Calculated properties

r2SCAN gives LuMn<sub>6</sub>Sn<sub>6</sub> (P6/mmm) a maximum on-site magnetic moment of 3.61 μB, a μ<sub>0M</sub> of 0.00 T, an abs(P(E<sub>F</sub>)) of 0.00 % and an energetic preference for ferromagnetism over the lowest-lying alternative ordering of -8 meV per magnetic atom. Measurements on it find an ordered moment of 2.14 μB (for Mn, 2 K, neutron diffraction).
the study of a defect (r2SCAN, against HSE06's band edges) predicts that Be on Bi's site in Bi14O20(SO4) (Cm) has a defect formation enthalpy at mid-gap E<sub>F</sub> under the growth conditions most favourable to the defect of 1.43 eV.
r2SCAN predicts that MnCo<sub>2</sub>Ni<sub>8</sub> (C2/m) (remark: 69% if the elements aren't told apart) has a surface area fraction of the dominant form on the equilibrium crystal shape of 35 %.
r2SCAN+U gives Fe<sub>7</sub>Sc(PO<sub>4</sub>)<sub>8</sub> (P1) a shear modulus μ of 12 GPa and an E-modulus of 21 GPa.
HSE06 predicts that copper strontium tin selenide (I-4) has a theoretical VBM–CBM gap of 0.86 eV.
r2SCAN gives a FeAl<sub>7</sub>Si<sub>8</sub>O<sub>28</sub>(1-11) slab (P1) a surface energy per unit area of 1.10 J m-2.
r2SCAN gives SrCaGe (Pnma) a shear modulus μ of 24 GPa and an E-modulus of 60 GPa.
G0W0 with spin-orbit coupling gives wurtzite CdSe (P63mc) a theoretical VBM–CBM gap of 1.71 eV. Experimentally, CdSe (P63mc) has a band gap of 1.74 eV (300 K).
r2SCAN gives a Ca<sub>3</sub>YPt<sub>4</sub>(100) slab (I4/mmm) a surface energy per unit area of 0.92 J m-2.
r2SCAN gives a dilute P solute in Co3NiSi8 (Pm-3m) an E<sub>sol</sub>(P) of -0.14 eV, a ΔH<sub>sol</sub>(P) at saturation of 0.32 eV and a volume change per P solute atom of -0.9 Å^3.
r2SCAN+rVV10 gives a Mg<sub>3</sub>ZnS<sub>4</sub>(120) slab (Pmn2<sub>1</sub>) a surface energy per unit area of 0.69 J m-2.
r2SCAN+DMFT at 600 K with a fixed double counting, paramagnetic gives ScMn2B2 (I4/mmm) (double counting: fixed, kelvin: 600) an E<sub>g</sub> (DMFT, paramagnetic) of 0.0 eV.
r2SCAN predicts that V<sub>2</sub>GaC MAX phase has a magnetic moment of 0.00 μ_B/atom.
r2SCAN predicts that YFe<sub>2</sub>B<sub>6</sub> (Immm) has a magnetic moment of 0.00 μ_B/atom.
r2SCAN predicts that Sc<sub>4</sub>Te<sub>5</sub> (C2/m) has a cell volume per atom of 27.9 Å³/atom.
RPBE predicts that a V<sub>2</sub>MnCo<sub>3</sub>Ga<sub>2</sub>(110) slab (Pn-3m) has an E<sub>ads</sub> of CO (RPBE) of -1.758 eV.